First-principles data

Task: estimate the DFT-PBEsol result for In2GaAlAs4 (I-42m) (remark: doubtful: the gap is so narrow that the bands may be inverted).
Answer: m_h* (harmonic average over directions) 0.052 mₑ

Task: estimate the SOGGA11 result for monoclinic Li3Y3Pd2PtSi3 (Cm) (Cm configuration).
Answer: m_h* (harmonic average over directions) 0.263 mₑ and relative energy vs. Imm2 ordering 0.004 meV atom⁻¹

Task: estimate the DFT-PBEsol result for monoclinic Pb3Be3S2Se4 (Cm) (+1.5% [010] uniaxial strain, lateral dimensions fixed).
Answer: m_h* (harmonic average over directions) 0.574 mₑ, median photon energy hν for optical transitions 4.120 eV, E_strained − E_unstrained 1.111 meV atom⁻¹ and uniaxial stress (+ tensile, − compressive) 1.014 GPa

Task: estimate the DFT-PBEsol result for TiSn3O8 (Immm) (-2% biaxial strain in the (001) plane).
Answer: m_h* (harmonic average over directions) 1.492 mₑ, E_strained − E_unstrained 17.16 meV atom⁻¹ and mean biaxial stress (tension positive) -11.77 GPa

Q: What does HLE17 give for trigonal MgBi2O6 (P-31m) (remark: doubtful)?
A: The m_h* (harmonic average over directions) is 0.707 mₑ.

Task: estimate the BEEF-vdW result for n-decane (C10H22) (at p = 2 GPa) (remark: doubtful).
Answer: m_h* (harmonic average over directions) 1.354 mₑ

Q: What does rVV10 give for monoclinic ethanenitrile (P2_1/c) (remark: doubtful)?
A: The m_h* (harmonic average over directions) is 5.164 mₑ.

Q: What does PBEsol+D3 give for trigonal In3Al3P4As2 (P3m1)?
A: The m_h* (harmonic average over directions) is 0.228 mₑ.

As measured, unstrained CuAlO2 (delafossite 3R, R-3m) has a hole mass of 0.9 m_e (single crystal, in the basal plane, 300 K, ARPES).
Task: estimate the DFT-PBEsol result for delafossite copper aluminum dioxide (R-3m) (+1% [0001] uniaxial strain) (remark: doubtful: two programs disagree under PBEsol).
Answer: m_h* (harmonic average over directions) 1.960 mₑ

Task: estimate the SCAN+rVV10 result for monoclinic Sc2AlGaN4 (Pm) (at p = 5 GPa).
Answer: m_h* (harmonic average over directions) 0.438 mₑ

Q: What does AM05 give for hexagonal InLiO2 (P6_3/mmc) (remark: doubtful)?
A: The m_h* (harmonic average over directions) is 1.877 mₑ.

Q: What does GFN1-xTB (tight binding) give for orthorhombic MoW3S8 (Imm2) (-1% [100] uniaxial strain)?
A: The m_h* (harmonic average over directions) is 1.006 mₑ.

Q: What does WC give for B3 beryllium telluride (-1.2% [110] uniaxial strain)?
A: The m_h* (harmonic average over directions) is 0.285 mₑ.

Task: estimate the rVV10 result for monoclinic C5H5ClIN (P2_1/m) (-2.25% [001] uniaxial strain, lateral dimensions fixed) (remark: doubtful).
Answer: m_h* (harmonic average over directions) 2.704 mₑ

Task: estimate the r²SCAN+D3(BJ) result for monoclinic HfSn2PtSe8 (P2/m).
Answer: m_h* (harmonic average over directions) 0.483 mₑ

Task: estimate the WC result for tetragonal Li2MnCl4 (I-42m) (remark: doubtful).
Answer: m_h* (harmonic average over directions) 2.642 mₑ